First-principles data

WO$_{3}$ (P-42$_{1}$m, No. 113) | PET-MAD-S 1.6 (machine-learned potential) | atomic volume 13.9 Å3/atom [measured: WO3 (P21/c): volume 13.22 Å³/atom (diffraction)]